Computed values

Compound  Space group  Method  Volume [Å³/atom]  measured
Sc3GaO6  R3, #146  DFT-PBEsol  11.1  -
Pt3Li3ZnGe  Pmm2, #25  DFT-PBEsol  14.0  -
CaMgRb2F6  Fm-3m  DFT-PBE  16.0  -
orthorhombic palladium monosilicide  -  MACE-MPA-0 (machine-learned potential)  14.7  volume 14.51 Å³/atom (diffraction)
rutile SnO2  P42/mnm  MACE-MPA-0 (machine-learned potential)  12.5  volume 11.92 Å³/atom (diffraction)
ScNbC2  R-3m, #166  DFT-PBE  11.8  -
rock-salt barium sulphide  Fm-3m, #225  PET-OMat-S (machine-learned potential)  33.7  volume 32.58 Å³/atom (diffraction)
CaPbHf2O6  Pmm2  LDA+U  13.4  -
Al6P2Sb3As  Cm, #8  DFT (r2SCAN)  25.1  -
AlOF (aluminium oxyfluoride)  Pmmn, #59  PET-OMat-S+D3(BJ) (machine-learned potential)  10.2  -
cubic Ag2O  Pn-3m  DFT (LDA)  16.6  volume 17.50 Å³/atom (diffraction)
MgZnRh4O8  F-43m, #216  MACE-MPA-0 (machine-learned potential)  11.6  -
LiCu2Sn  P63/mmc  DFT-PBE  15.6  -
tellurium-I  -  PET-OMAD-S (machine-learned potential)  31.8  volume 33.94 Å³/atom (diffraction)
BaPbZrSnO6  Pmm2, #25  DFT (LDA)  13.9  -
In3NP2  Pm, #6  DFT-PBEsol  21.6  -
ordered Ga0.5Al0.5As  R3m, #160  SevenNet-l3i5 (machine-learned potential)  23.7  -
V3CrTe6  R-3  PET-OMat-S (machine-learned potential)  24.9  -
wurtzite GaAs  P63mc  MACE-MPA-0 (machine-learned potential)  23.7  GaAs (F-43m): volume 22.59 Å³/atom (diffraction)
La6YLuO12  R-3, #148  DFT-PBE  17.5  -
zabuyelite (Li2CO3)  C2/c  PET-OMAD-S (machine-learned potential)  9.7  volume 9.74 Å³/atom (diffraction)
LiCuTi4S8  F-43m, #216  DFT (r2SCAN)  18.1  -
ordered Ge0.5Si0.5O2  I4_1md, #109  CHGNet 0.3.0 (machine-learned potential)  8.9  -
Cd2SiGeAs4  I-4, #82  SevenNet-0 (machine-learned potential)  25.7  -